Calculated properties

AlN, -0.8% (10-10) biaxial strain by DFT-PBE → static dielectric constant 8.7 [experiment: unstrained AlN (wurtzite, P63mc): static permittivity 9.14 (quoted from earlier experiment)]
PbSi5N8 [R-3m] by DFT-r2SCAN → static dielectric constant 15.7
MgZnO2 [R-3m, rhombohedral] by DFT-PBEsol → static dielectric constant 16.3
BaSrTi2O6 [R3m, rhombohedral], (0001) in-plane biaxial strain of +2%, no out-of-plane cell relaxation by DFT-PBEsol (remark: doubtful) → static dielectric constant 79.6 [experiment: unstrained Ba0.5Sr0.5TiO3 (alloy, Pm-3m): static permittivity 1994 (ceramic, 298 K, at 100 MHz)]
Ga2BP3 [Imm2, orthorhombic], +1.5% (001) biaxial strain by DFT-PBEsol (remark: doubtful) → static dielectric constant 12.4
8H-SiC [P63mc, hexagonal], +3% (0001) biaxial strain by DFT-PBEsol → static dielectric constant 10.9 [experiment: unstrained SiC (hexagonal, P63mc): static permittivity 9.66]
GaAl3O6 [R3, rhombohedral], cell parameters taken from ScAl3O6 by DFT-PBEsol → static dielectric constant 12.8
wurtzite ZnSe, +1.5% (0001) biaxial strain by DFT-PBEsol (remark: doubtful) → static dielectric constant 10.3 [experiment: unstrained ZnSe (F-43m): static permittivity 8.66]